crystal & symmetry & case & theory & maximum local spin moment [μ_B] & energy difference ΔE with respect to the unstrained lattice [meV per atom] & avg. in-plane stress (+ = tension) [GPa] & experiment \\
\hline
Ni2SiO4 & Fd-3m & +3% biaxial strain in the (111) plane & DFT-r2SCAN & 1.688 & 19.26 & 10.77 & unstrained Ni2SiO4 (Pnma): ordered moment = 2.03 μB (for Ni, 2 K, neutron powder diffraction) \\